Simulation summary

* skippenite (Bi2TeSe2) (R-3m): rev-vdW-DF2 V/N 30.9 Å³/atom; vs lab value: volume 29.43 Å³/atom (diffraction)
* KAg2Sb (P21/m): GGA-PBEsol V/N 26.4 Å³/atom
* Re8RuAl2Si3 (P4/mmm): r²SCAN V/N 13.6 Å³/atom
* Zr2BCl2 (P-3m1): optB86b-vdW V/N 19.2 Å³/atom
* Ca2MgN2 (Cmc21): r²SCAN V/N 14.8 Å³/atom
* Ti2GeC MAX phase (P63/mmc): r²SCAN V/N 13.3 Å³/atom
* ZnBeTe2 (R3m): r2SCAN+rVV10 V/N 25.3 Å³/atom
* Na2TlGe3Cl9 (P3c1): r²SCAN V/N 28.6 Å³/atom
* Ba2AcN2 (P-3m1): r2SCAN+rVV10 V/N 28.8 Å³/atom
* K2TlCl3 (Cmmm): r2SCAN+rVV10 V/N 26.5 Å³/atom
* TlAsTe2 (R-3m): HSE06+D3 V/N 28.5 Å³/atom
* CuHg2Se (R-3m): r2SCAN+rVV10 V/N 25.5 Å³/atom
* Li11Si6As5Te22 (C2): r2SCAN+rVV10 V/N 27.0 Å³/atom
* (NO2)NO2Cl2F4 (Pm): r2SCAN+D4 V/N 16.5 Å³/atom
* Sc5Pt2 (C2/c): r²SCAN V/N 21.8 Å³/atom
* fergusonite yttrium tantalate (C2/c): r2SCAN+rVV10 V/N 12.1 Å³/atom; vs lab value: YTaO4 (P2/c): volume 12.25 Å³/atom (diffraction)